Computed values

crystal  space group  case  functional  calculated energy gap [eV]  experiment
In4Te2SeS  Pm  free-standing 2D crystal, 2 layers  LDA  0.78  -
CdHgSeTe  P3m1  -  GGA-PBE  0.00  -
AgReO4  I41/a  (001) facet, 14.5 Å film  HSEsol  3.87  -
Cd2ZnSeTe2  P3m1  (11-20) facet, 8.8 Å film  HSE06@PBE  2.16  -
MoSSe  P-3m1  sheet, 2 layers  PBE+D3(BJ)  1.22  MoSSe (P3m1): optical gap 1.68 eV (film, 1 layer, photoluminescence)
TiPtTe4  C2/m  -  optB88-vdW  0.00  -
alumotantite (AlTaO4)  -  -  PBE0@PBE  6.01  -
CuAl3  Pm-3m  (111) facet, 6.7 Å film  r²SCAN  0.00  -
KLi4NbO5  P-1  -  GGA-PBE  3.88  -
HfTiSi4  F222  (110) facet, 8.5 Å film  AM05  0.00  -
In3P2As  P3m1  (11-20) facet, 6.4 Å film  HSE06@PBE  1.21  -
LaYO3  P3m1  (11-20) surface, 3.8 Å film  GGA-PBEsol  2.94  -
MoSeTe  P-3m1  free-standing 2D crystal, 4 layers  HSE06@PBE  0.86  -
LiSbSe2  P21/m  (010) surface, 14.4 Å film  revPBE+D3(BJ)  0.37  -
HfPtS2Te2  Pm  -  LDA  0.00  -
La3ScGa2Te9  P31m  -  PBE0  1.96  -
NbV3Se8  C2/m  -  HSE  0.00  -
CaFCl  P3m1  free-standing 2D crystal, 1 layer  PBE+D3(BJ)  3.44  -
GeSi5  Imm2  (100) surface, 7.7 Å film, hydrogen-capped  HSEsol  1.84  -
MgZnHfSnO6  R3  -  HSE03  4.64  -
FeTeS  Pmn21  -  HSE  1.37  -
tetragonal gamma-LiAlO2  -  (001) facet, 9.4 Å film  GGA-PBEsol  3.81  -
CdHgSSe  P3m1  (11-20) surface, 8.6 Å film  GGA-PBE  1.20  -
orthorhombic CaH2  -  (010) facet, 8.8 Å film  HSE06@PBE  4.21  -
Al2AsSb  P3m1  (11-20) facet, 4.2 Å film  PBE0@PBE  3.01  -
PdNi5  -  (100)-oriented slab, about 8 Å thick ({110} on the underlying cubic axes)  r²SCAN  0.00  -
SnGeO4  Pmmm  -  HSEsol  2.45  -
HfSiO4  F-43m  (110) facet, 11.6 Å film  HSE06@PBE  2.63  bulk HfSiO4 (amorphous): band gap 6.0 eV
CuAu-ordered InGaP2  P-4m2  -  HSE  1.85  In0.5Ga0.5P (alloy): band gap 1.99 eV (13 K, direct)
AlGa2PAs2  P1  -  GGA-PBEsol  1.19  -
CaTi2O5  Pmmn  (010) facet, 17.6 Å film  HSEsol  4.45  -
CdSe  -  (110)-oriented slab, about 9 Å thick, with S for the outermost Se  GGA-PBE  1.34  -